## tetragonal BiGa2Sb (space group No. 122)
optB86b-vdW results
density: 6.32 g/cm³
states at Fermi level: 0.04 per eV per atom

## tetragonal Ga4Sb2SeSn (space group No. 121)
r2SCAN+rVV10 results
formation energy: -0.23 eV per atom

## CaRuO4 (space group Pbcn)
DFT-r2SCAN results
largest atomic moment: 0.84 μB
magnetisation: 0.00 T
lead of parallel spins over the best other order: -18 meV per magnetic atom

## NaCl-type PTh
DFT-r2SCAN results
formation energy: -1.74 eV per atom
lab value: formation enthalpy -361.3 kJ/mol (298 K, relative to white phosphorus)

## Ba2ZnN2 (space group I4/mmm)
HSE06 under pressure (with r2SCAN's cells and pressures) results
least direct HSE06 gap's slope with the logarithm of the volume: 3.73 eV

## monoclinic TiV5 (space group No. 12), double counting: fixed, bands: pbesol, kelvin: 600
PBEsol+DMFT at 600 K with a fixed double counting, paramagnetic results
paramagnet's gap by DMFT: 0.0 eV
mass enhancement by DMFT: 1.36
electronic heat capacity coefficient γ by DMFT, per formula unit: 41.1 mJ/(mol K²)
paramagnet's largest lasting local moment along one axis by DMFT: 0.49 μB
largest instantaneous local moment along one axis by DMFT: 1.99 μB

## Fe3P (space group I-4)
DFT-r2SCAN results
shear modulus: 73 GPa
Young's modulus: 193 GPa

## Ag2SnF7 (space group C2/c)
r2SCAN+rVV10 results
bulk modulus: 58 GPa

## orthorhombic AlDy7S5 (space group No. 63)
DFT-r2SCAN results
remark: 4f moments left out
net magnetic moment: 0.00 μB per atom

## monoclinic C2H6Te2 (space group No. 15)
r2SCAN+D4 results
shear modulus: 5 GPa
Young's modulus: 14 GPa

## α-Co2P2O7 (space group P21/c)
r2SCAN+U results
net magnetic moment: 0.00 μB per atom

## orthorhombic Ca2O4Zr (space group No. 55)
r2SCAN+rVV10 results
shear modulus: 75 GPa
Young's modulus: 191 GPa

## MgZrF6 (space group Fm-3m)
DFT-r2SCAN results
bulk modulus: 81 GPa

## gamma-eucryptite (AlLiO4Si)
DFT-r2SCAN results
volume: 11.5 Å³ per atom
lab value: volume 11.67 Å³/atom (diffraction)

## tetragonal SiW (space group No. 129), (101)-oriented surface
DFT-r2SCAN results
surface energy: 2.71 J/m²

## Cr3S4-type FeTi2S4 (space group C2/m)
DFT-r2SCAN results
largest atomic moment: 3.05 μB
magnetisation: 0.21 T
size of the spin polarisation at Fermi level: 65 %
lead of parallel spins over the best other order: 9 meV per magnetic atom

## orthorhombic Nd3Ni2Sn7 (space group No. 65)
DFT-r2SCAN results
volume: 24.0 Å³ per atom

## rhombohedral KP3Zn4 (space group No. 166)
LAK results
formation energy: -0.47 eV per atom

## orthorhombic Bi2S2Se (space group No. 62)
rev-vdW-DF2 results
volume: 26.5 Å³ per atom

## orthorhombic BaS3Sn (space group No. 62), (011)-oriented surface
DFT-r2SCAN results
ionization potential: 5.63 eV

## trigonal As2Be2Ca (space group No. 164)
DFT-r2SCAN results
shear modulus: 55 GPa
Young's modulus: 132 GPa

## layered perovskite Ca2Nb2O7 (space group No. 4)
r2SCAN, Reuss's bound at 300 K results
Reuss bulk modulus at 300 K by r2SCAN: 113.5 GPa

## Al2MgO4 spinel
r2SCAN, harmonic results
lowest optical phonon at Γ (negative if imaginary) by r2SCAN: 266 cm⁻¹
highest phonon at Γ without the LO shift by r2SCAN: 769 cm⁻¹
lowest phonon among the waves that double the cell (negative if imaginary) by r2SCAN: 143 cm⁻¹
most imaginary phonon (negative, or 0 if there is none) by r2SCAN: 0 cm⁻¹
top of the phonon spectrum by r2SCAN: 855 cm⁻¹
mean phonon frequency by r2SCAN: 473 cm⁻¹
lab value: highest zone-centre phonon 768 cm⁻¹ (cubic spinel, single crystal, confocal Raman)

## Ca3Sn2O7 (space group Cmc21)
r2SCANh results
calculated band gap: 4.43 eV